Simulation summary

According to hybrid DFT (HSE06), Au substituting for Si in chalcopyrite MgSiAs2 in I-42d (25% Au) has a calculated widest band gap in the vicinity of the Fermi level of 0.652 eV and a calculated ε(lowest unoccupied) − ε(highest occupied) of 0.000 eV. In experiments on undoped MgSiAs2 (I-42d), the band gap is 1.83 eV.